First-principles data

NaNdGa4Se8 [Fddd] | r2SCAN+rVV10 | volume: 25 Å³ per atom [measured: volume = 25.09 Å³/atom (293 K, diffraction)]
K$_3$BiPa$_2$O$_9$(001) surface [Cmmm] | r²SCAN | surface energy: 1.0 J/m²
Na4Ag4GaAl7O16 [P1] | HSE | volume: 13 Å³ per atom
CsZnI$_3$ [Cmc2$_1$] | r2SCAN+rVV10 | bulk modulus: 12 GPa
LaPd$_2$ [Pnma] | r²SCAN | shear modulus: 21 GPa | Young's modulus: 58 GPa
ZnBeS$_2$ [Pca2$_1$] | HSE | computed band gap: 4.4 eV
CaHf$_{31}$C$_{16}$N$_{16}$ [R3m] | r²SCAN | energy of formation: -1.5 eV per atom
Ta2Co3Ga [P63/mmc] | r²SCAN | largest atomic moment: 1.87 μB | magnetisation: 0.89 T | size of the spin polarisation at Fermi level: 11 % | lead of parallel spins over the best other order: 23 meV per magnetic atom